formula & symmetry & case & experimental value & theory & remark & result \\
\hline
Mo$_2$WPt$_6$Ni$_3$ & Cmmm & - & - & HSE06 & - & enthalpy of formation -0.17 eV/atom \\
RbZnP & P63/mmc & - & - & HSE06 & - & calculated bandgap energy 1.40 eV \\
Sr$_2$ScPt$_4$Zn$_3$ & C222 & Al dopant on a Zn site (5-fold site), 1 in 9 & - & PET-MAD-S 1.6 (machine-learned potential) & - & substitutional energy -0.81 eV \\
SrAg$_2$GaSn & Imm2 & - & - & vdW-DF3-opt2 & - & average DOS within approximately ±0.2 eV of the Fermi level 0.487 states/eV per atom \\
NbMoRu$_6$ & P4/mmm & W dopant on a Nb site, 1 in 4 & - & HSE06 & - & average DOS within approximately ±0.4 eV of the Fermi level 0.771 states/eV per atom \\
ZnGaAlS$_4$ & I-4 & - & - & HSE06@PBE & - & calculated widest gap in the density of states around E$_F$ 4.010 eV; calculated electronic gap between occupied and empty levels 4.010 eV \\
LaRh$_2$Si$_2$N & I4/mmm & O dopant on a N site, 1 in 5 & - & r²SCAN & - & average DOS within approximately ±0.4 eV of the Fermi level 0.363 states/eV per atom \\
(1 0 0) Fe$_5$O$_8$ surface & C2/m & 4.8 Å film & - & r²SCAN & doubtful & average DOS within approximately ±0.2 eV of the Fermi level 0.165 states/eV per atom \\
RbMgAgTe$_2$ & I-4m2 & - & - & HISS+SOC & - & calculated lowest direct bandgap 2.431 eV \\
Ti2Sn & Cmcm & Sb substituting for Sn, 1 in 12 & - & HSE06 & - & average DOS within approximately ±0.4 eV of the Fermi level 0.753 states/eV per atom \\
thallous chloride (TlCl) & Fm-3m & (0 0 1) surface, 15.8 Å film & - & PBEsol & - & IP 5.25 eV \\
BaPdGeSi2 & I4mm & neutral Pd vacancy, 45-atom cell, from the pure elements & - & r²SCAN+SOC & - & ΔE$_f$ 2.81 eV \\
Sr2Ir4InSb3 & P-4m2 & neutral Sb vacancy (5-fold site), 40-atom cell, from the pure elements & - & HSE06 & doubtful: it includes the strain energy of another functional's geometry & ΔE$_f$ 3.84 eV \\
(1 0 0) Zn$_2$NBr surface & Pna2$_1$ & 15.5 Å film & bulk Zn2NBr (Pna21): band gap 3.28 eV & HSE06 & - & calculated lowest direct bandgap 2.732 eV \\
MgSc2Ir & P4/mmm & (110) surface, 8.8 Å film & - & r²SCAN+SOC & - & average DOS within approximately ±0.2 eV of the Fermi level 0.696 states/eV per atom \\
CaIrSn & P-62m & - & - & r²SCAN & - & enthalpy of formation -0.60 eV/atom \\